Calculated properties

compound  space group  case  theory  theoretical minimum direct energy gap [eV]  experimental value
Mg$_{2}$LaTaO$_{6}$  R$\bar{3}$  biaxially strained by +1% in the (0001) plane  optB88-vdW  4.210  -
InSbSeTe$_{2}$  -  sheet, in-plane ε$_{xx}$ = ε$_{yy}$ = +1.5%  HSE06@PBE  1.387  -
MgZn$_{2}$Te$_{3}$  Imm2  -  HSE06@PBE  2.613  -
ordered Sn$_{0.5}$Si$_{0.5}$C  R3m  -  PBEsol+D3  2.082  -
ordered InGa$_{0.5}$Al$_{0.5}$O$_{3}$  Cm  -  HSE06@PBE  3.381  -
Cs$_{2}$CdSe$_{2}$O$_{6}$  R$\bar{3}$m  -  PBEsol  4.145  -
ordered Ba$_{0.5}$Ca$_{0.5}$TiO$_{3}$  Fm$\bar{3}$m  -  HSE03  3.055  -
Cs$_{2}$PbSnI$_{6}$  Pmc2$_{1}$  biaxially strained by -0.75% in the (001) plane  LDA  2.062  Cs2PbSnI6 (alloy, Pnma): band gap 1.35 eV (film, optical absorption onset)
HfO$_{2}$  P4$_{2}$/mnm  lattice parameters set to VO$_{2}$ values  PBE  4.016  unstrained HfO2 (monoclinic, P21/c): smallest direct gap 5.61 eV (powder, 300 K, diffuse reflectance)
CdF$_{2}$  -  sheet, in-plane ε$_{xx}$ = ε$_{yy}$ = +2%  HSE06  5.859  -
ordered Ga$_{0.75}$Al$_{0.25}$As  Amm2  at a pressure of 4 GPa  HSE03  1.492  Ga0.75Al0.25As (alloy, F-43m): band gap 1.81 eV (film, 300 K, direct, reflectivity)
rutile NiF$_{2}$  -  biaxially strained by -0.8% in the (001) plane  PBEsol  1.167  unstrained NiF2 (P42/mnm): band gap 9.0 eV